C3H9Cl2CuNO2 (P21/c): theory against experiment

### Volume
| source | value | notes |
|---|---|---|
| r²SCAN+rVV10 | 10.46 Å³/atom | calculated |
| expt. | 11.07 Å³/atom | 273 K, diffraction |